Simulation summary

NiRhSi2 (space group P4mm, no. 99), substitutional cobalt impurity at the nickel site, 25% Co
functional: DFT-r2SCAN
cell parameter a: 3.159 Å
lattice parameter c: 4.953 Å
mean distance between the dopant and its 10 nearest neighbours: 2.553 Å
change in average atomic volume: -0.306 %

2H-molybdenum(IV) selenide (space group P63/mmc, no. 194), substitutional germanium impurity at the molybdenum site, 1 in 8
functional: r²SCAN+D3(BJ)-ATM
remark: doubtful: the moment doesn't fit the electron count, so bands are partly filled on this k-mesh
total spin moment per cell: 1 Bohr magnetons
highest spin magnetic moment among all atomic sites: 0.250 Bohr magnetons

BiSnAuPd(11-20) (space group P3m1, no. 156), 4.3 Å film
functional: DFT-r2SCAN
mean NN distance: 2.685 Å
distance between the top and bottom atomic planes of the slab: 2.852 Å
shortest interatomic contact: 2.647 Å

stishovite (silicon(IV) oxide) (space group P42/mnm, no. 136)
functional: DFT-HSE06
calculated bandgap energy: 7.77 eV
experiment: optical gap = 8.75 eV (single crystal, 290 K, optical absorption threshold)

RuScSi (space group P-62m, no. 189), substitutional gallium impurity at the silicon site (9-fold site), 1 in 9
functional: DFT-PBEsol
density of states N(E) averaged over approximately E_F ± 0.4 eV: 0.313 states/eV per atom

vanadium(III) oxyfluoride(001) (space group P41212, no. 92), 6.1 Å film
functional: DFT-PBEsol
valence band maximum below the vacuum level: 3.73 eV

PtCu5 (space group P4/mmm)
functional: optPBE-vdW
density of states N(E) averaged over approximately E_F ± 0.4 eV: 0.406 states/eV per atom

cobaltous bromide (space group P-3m1, no. 164), freestanding sheet, 4 layers
functional: HSE12
valence band maximum below the vacuum level: 7.73 eV

SnPb3Se2Te2 (space group R3m, no. 160), neutral tellurium monovacancy (next to 6 Pb), 32-atom cell
functional: DD-RSH-CAM
calculated widest band gap in the vicinity of the Fermi level: 0.391 eV
calculated E_gap (HOMO-LUMO): 0.391 eV

CoVAs(001) (space group Pnma, no. 62), 3.4 Å film
functional: DFT (LDA)
calculated bandgap energy: 0.00 eV

Al5Pd6 (space group Immm, no. 71)
functional: DFT-HSE06
calculated bandgap energy: 0.00 eV

CuCo8(001) (space group I4/mmm, no. 139), 3.5 Å film
functional: SevenNet-l3i5 (machine-learned potential)
specific surface energy: 1.81 J/m^2